First-principles data

Task: estimate the r2SCAN result for Ag6GeSO8 (#141) ((001) plane strained biaxially by -0.5%).
Answer: lattice parameter a 6.944 Å, c-axis lattice parameter 18.40 Å, crystal density 6.587 g/cc, average nearest-neighbour interatomic distance 1.860 Å, smallest first-neighbour distance of germanium 1.766 Å and maximum distance from Ge to its first-shell neighbors 1.766 Å
Experimentally, unstrained Ag6GeSO8 (I41/amd) has a = 7.149, c = 18.063 Å (diffraction).

Q: What does PBEsol give for CuMoFe2Pt4 (#123)?
A: The lattice parameter a is 2.718 Å, the c-axis lattice parameter is 14.90 Å, the crystal density is 15.86 g/cc, the average nearest-neighbour interatomic distance is 2.649 Å, the smallest first-neighbour distance of molybdenum is 2.718 Å and the maximum distance from Mo to its first-shell neighbors is 2.758 Å.

Q: What does HSE06 give for SrAsH (#160) ((0001) plane strained biaxially by -0.75%)?
A: The lattice parameter a is 4.734 Å, the c-axis lattice parameter is 10.27 Å, the crystal density is 4.087 g/cc, the average nearest-neighbour interatomic distance is 1.943 Å, the smallest first-neighbour distance of arsenic is 1.544 Å and the maximum distance from As to its first-shell neighbors is 1.544 Å.

Q: What does r2SCAN give for SnCdSSe (P2/m) (-0.8% biaxial strain in the (001) plane)?
A: The lattice parameter a is 6.950 Å, the b is 4.061 Å, the c-axis lattice parameter is 7.130 Å, the crystal density is 5.987 g/cc, the average nearest-neighbour interatomic distance is 2.830 Å and the smallest first-neighbour distance of cadmium is 2.786 Å.